| Compound | Space group | System | Method | Remark | Result | measured |
|---|---|---|---|---|---|---|
| hexagonal TiMoN$_{2}$ (10$\bar{1}$1) | P6$_{3}$/mmc, No. 194 | - | r2SCAN | - | surface energy 2.36 J/m² | - |
| Sr3Ga2O6 | I4/mmm | - | DD-r2SCANH with spin-orbit coupling | - | calculated band gap 4.03 eV | - |
| orthorhombic YVB$_{4}$ | Pbam, No. 55 | - | r2SCAN | - | formation energy -0.77 eV per atom | - |
| tetragonal AgZnGaTe$_{3}$ | I$\bar{4}$2d, No. 122 | - | HSE06 | - | calculated band gap 1.40 eV | - |
| ZrTi3In2N2 | P3m1 | - | r2SCAN | - | magnetic moment 0.00 μB per atom | - |
| hexagonal Ag$_{3}$Hg | P6$_{3}$/mmc, No. 194 | - | r2SCAN with the coupling to phonons | - | Sommerfeld coefficient γ in r2SCAN 3.15 mJ/(mol K²) | - |
| Sr3Sn2O7 | Cmc21 | - | HSE06 | - | calculated least direct gap 4.26 eV | - |
| orthorhombic La$_{2}$ZrS$_{5}$ | Pnma, No. 62 | - | r2SCAN | - | lattice thermal conductivity in its best direction at 300 K by the Boltzmann equation in r2SCAN 2.68 W/(m K) | - |
| orthorhombic ScPtAl (101) | Pnma, No. 62 | - | r2SCAN | - | surface energy 1.55 J/m² | - |
| monoclinic MoOF$_{3}$ | P2$_{1}$/c, No. 14 | - | r2SCAN | - | density 3.95 g/cm³; energy above competing phases 44 meV/atom; cohesive energy 4.76 eV/atom | - |
| tetragonal MgPd$_{8}$ (211) | I4/mmm, No. 139 | - | r2SCAN | - | surface energy 1.69 J/m² | - |
| hexagonal BaAgGe | P6$_{3}$/mmc, No. 194 | - | r2SCAN | - | density 6.08 g/cm³; energy above competing phases 60 meV/atom; cohesive energy 3.38 eV/atom; states at Fermi level 0.88 per eV per atom | - |
| LaRhGa4 | Pmma | spin-orbit: if heavy | r2SCAN | - | logarithmic mean energy of the phonons that couple in r2SCAN, with any correction for spin-orbit coupling 10.2 meV; London penetration depth without defects in r2SCAN, with any correction for spin-orbit coupling 93 nm; coherence length without defects in r2SCAN, with any correction for spin-orbit coupling 1206 nm; product of λ and the phonons' mean square energy in r2SCAN, with any correction for spin-orbit coupling 82 meV² | - |
| trigonal ordered Cd$_{0.2}$Zn$_{0.8}$Te | P3m1, No. 156 | - | derived from AMSET without the carriers' screening of phonons (r2SCAN's bands fitted to HSE06's, with spin-orbit coupling), and from the phonons' Boltzmann equation (r2SCAN+rVV10) | - | peak figure of merit with holes at 600 K for the lattice scaled from 300 K 0.062 | - |
| Ag2HgSiS4 | I-42m | - | r2SCAN+rVV10 | - | magnetic moment 0.00 μB per atom | - |
| orthorhombic Cu$_{2}$ZnSiSe$_{4}$ | - | - | DD-RSH-CAM with spin-orbit coupling | - | calculated excess of the least direct gap over the band gap by DD-RSH-CAM 0.00 eV | - |
| orthorhombic TaAl (111) | Cmmm, No. 65 | - | r2SCAN | - | surface energy 2.05 J/m² | - |
| YCu4Zn2 | I4/mmm | - | r2SCAN | - | spin polarisation of the current, negative for the minority spin 0.00 %; lowest plasma frequency of any direction 5.40 eV; highest plasma frequency of any direction 5.59 eV; resistivity times mean free path 10.5 10⁻¹⁶ Ω m²; resistivity times mean free path, along the best axis 10.4 10⁻¹⁶ Ω m²; resistivity times mean free path, along the worst axis 10.7 10⁻¹⁶ Ω m² | - |
| Pb3Dy14S24 | C2 | - | HSE06 | 4f levels left out | calculated band gap 2.88 eV | - |
| Cd3Br2 | Fddd | - | HSE06+D3 | - | highest vibration at Γ, without the longitudinal shift, in HSE06 220 cm⁻¹ | - |
| Pb2ZrTiO6 | I4mm | - | HSE06 with spin-orbit coupling where it matters, averaged at 300 K | - | mean hole mass in HSE06 0.57 mₑ | - |
| BaZn2O3 | Immm | - | r2SCAN | - | calculated band gap 2.02 eV | - |
| orthorhombic LaFeO3 | Pnma | - | r2SCAN | - | volume 12.1 Å³ per atom | volume = 12.10 Å³/atom (50 K, diffraction) |
| cubic Sr$_{4}$Os$_{6}$O$_{19}$ | I23, No. 197 | - | r2SCAN | - | largest atomic moment 0.61 μB; magnetisation 0.00 T; lead of parallel spins over the best other order -43 meV per magnetic atom | - |